Calculated properties

At the SevenNet-0 (machine-learned potential) level, monoclinic C6HfTa5 (C2/m, monoclinic) shows a compression modulus of 307 GPa. At the rigid-ion Morse (force field) level, m-O2Zr shows a compression modulus of 196 GPa. In experiments on it, the bulk modulus is 159 GPa (powder, 298 K, synchrotron X-ray diffraction under hydrostatic pressure). At the PBE level, spinel In2O4Zn (Fd-3m, cubic) (remark: doubtful) shows a compression modulus of 135 GPa. According to PET-OMat-S (machine-learned potential), W2Ni3Co3 (Amm2) has a compression modulus of 256 GPa. According to SevenNet-0 (machine-learned potential), rhombohedral Al2As6Ga5Sb (R3m, rhombohedral) has a compression modulus of 55 GPa. According to SevenNet-0 (machine-learned potential), cubic AsBa2LaO6 (Fm-3m, cubic) has a compression modulus of 130 GPa. According to MACE-MPA-0 (machine-learned potential), orthorhombic Ag4CuNiSn2 (Pmm2, orthorhombic) has a compression modulus of 83 GPa. According to SevenNet-l3i5 (machine-learned potential), tetragonal Ni9SbSn2 (I4/mmm, tetragonal) has a compression modulus of 172 GPa. According to PET-OMat-S (machine-learned potential), rhombohedral Fe2Pt2SbSn (R3m, rhombohedral) has a compression modulus of 120 GPa. At the PET-OMat-S (machine-learned potential) level, orthorhombic Al2AsP (Pmn2_1, orthorhombic) shows a compression modulus of 74 GPa. According to MACE-MPA-0 (machine-learned potential), trigonal LaO6Sc2Y (P-3m1, trigonal) has a compression modulus of 142 GPa. At the EAM (force field) level, Au (Fm-3m) shows a compression modulus of 167 GPa. Experiment gives it a bulk modulus of 166 GPa (approximate).